Q: What does ωB97M-V/C-PCM//B3LYP-D4 give for the aqueous cleavage of the Si-N bond of SiF-NH at a corner of the cage Si4(NH)6, whose other corners bear H (a cluster model of silicon nitride) by acid hydrolysis with H3O⁺ (3 additional explicit water molecules, 1 M etchant, associative mechanism) (remark: this method missed its lab check; the change with temperature is unreliable; ωB97M-V's Si-N barriers are far below those from measured etch rates)?
A: The log₁₀(k_TST/s⁻¹) per bond (80 °C, [etchant] = 1 M) is 9.8 and the log₁₀(k_TST/s⁻¹) per bond (160 °C, [etchant] = 1 M) is 8.6.

Q: What does HSE06 give for B on C's site next to B on C's site in 4H-SiC [P63mc] (4H polytype, charge +1, spin 1/2, on the quasi-cubic site of C and the quasi-cubic site of C, about C1 symmetry, nucleus: C with 4 Si at 1.88 to 1.90 Å, 3.24 Å from the atom with the most spin) (remark: probably depends on the cell's size)?
A: The ¹³C hyperfine tensor eigenvalue with the smallest absolute value is -0.86 MHz, the intermediate-magnitude principal value of the ¹³C hyperfine tensor is -0.88 MHz, the A(¹³C) principal value (largest in magnitude) is 15.4 MHz and the core contribution to A_iso(¹³C) is -6.14 MHz.

Q: What does r2SCAN give for SrCu2As2 [I4/mmm] (r2SCAN structure)?
A: The (ρ₀λ)_a, constant mean free path is 17.6 ×10⁻¹⁶ Ω m², the c-axis ρ₀λ figure of merit in the constant-mean-free-path approximation is 24.2 ×10⁻¹⁶ Ω m² and the ρ×λ figure of merit (constant mean free path, from the isotropic average of the conductivity tensor) is 19.4 ×10⁻¹⁶ Ω m².

Task: estimate the ωB97M-V//ωB97X-D3(BJ) result for the gas-phase dissociative electron attachment e⁻ + SiCl3(NHMe) → SiCl3⁻ + NHMe (remark: not checked against measurements).
Answer: reaction threshold energy from thermochemistry at 0 K 1.47 eV

Task: estimate the CCSD(T)//ωB97X-D3(BJ) result for the gas-phase EI fragmentation pathway CF3SH + e⁻ → CF3S + H⁺ + 2e⁻ (parent molecule: trifluoromethanethiol) (remark: not checked against measurements).
Answer: reaction threshold energy from thermochemistry at 0 K 17.45 eV

Q: What does ωB97M-V//ωB97X-D3(BJ) give for the gas-phase dissociative ionization e⁻ + CdMe2 → CdMe⁺ + CH3 + 2 e⁻ (remark: not checked against measurements)?
A: The reaction threshold energy from thermochemistry at 0 K is 9.76 eV.

Q: What does r2SCAN-D4/SMD//B3LYP-D4 give for the aqueous cleavage of the Si-N bond of Si(NH2)3-N(SiH3)2 (a cluster model of silicon nitride) by acetic acid (3 additional explicit water molecules, 1 M etchant, associative mechanism) (remark: this method missed its lab check; the change with temperature is unreliable; probably overstates the barrier, as another protonated group would leave first; ωB97M-V's Si-N barriers are far below those from measured etch rates)?
A: The log₁₀(k_TST/s⁻¹) per bond (80 °C, [etchant] = 1 M) is -2.5.

Task: estimate the r2SCAN+rVV10 result for a 180° domain wall on the (010) plane of Pca2_1 ZrO2 (with the tetragonal pattern reversed and the polar layers in register, which is locally Pbca, strained across the polar axis by 0% along a and -1.5% along b) (remark: not checked against measurements).
Answer: domain wall energy density -40.9 mJ/m², areal energy barrier for the whole domain wall to move by one step, oxygen not leaving its cation tetrahedron 502.9 mJ/m², field needed for barrier-free propagation of the wall as a whole at T = 0 K (oxygen stays in the same cation tetrahedron) 26 MV/cm, polarisation jump ΔP across the wall, oxygen not leaving its cation tetrahedron 113.4 μC/cm2 and wall-normal expansion -4 pm

Q: What does rev-vdW-DF2 give for pseudomorphic gold on rhodium (110) (remark: the same calculation in r2SCAN+rVV10 missed its lab check on wetting)?
A: The film growth energy per atom for ML 1 with unstrained bulk metal as the reference (negative sign = wetting) is -0.58 eV, the ΔEf (ML 2) per atom vs. unstrained bulk metal is -0.01 eV, the ΔEf (ML 3) per atom vs. unstrained bulk metal is 0.03 eV, the Δγ = (EML/sub − E_sub − N E_bulk)/A is -0.90 J/m², the first-layer binding energy per atom with respect to isolated gas-phase atoms (positive if bound) is 3.95 eV and the energy per film atom to move the first monolayer from on top of the substrate to just below its top layer is 1.11 eV.

Q: What does RPBE//rev-vdW-DF2 give for the reaction CCCHCCC* → CHCCC* + C2* on Mo(321) (remark: not checked against measurements)?
A: The ΔEr (each adsorbed species calculated separately) is -0.47 eV.

In the lab, TiPdGe (Pnma) shows a = 6.371, b = 3.857, c = 7.537 Å (X-ray diffraction, on the paper's own axes).
Task: estimate the r2SCAN result for TiPdGe [Pnma, orthorhombic] (cell setting with b < a < c).
Answer: a-axis lattice constant 6.393 Å, cell length b 3.845 Å and lattice parameter c 7.550 Å

Task: estimate the HSE06 result for a Mg monovacancy (V_Mg) in rock-salt magnesia (charge +2, spin 2, about D4h symmetry, nucleus: Mg with 6 O at 2.07 to 2.14 Å, 2.14 Å from the atom with the most spin, mean of 8 alike) (remark: HSE06, which gave the structure, may spread the hole too far; the isotropic part lacks core polarization).
Answer: ²⁵Mg isotropic hyperfine coupling constant 0.71 MHz and b(²⁵Mg) = (A∥ − a)/2 -0.06 MHz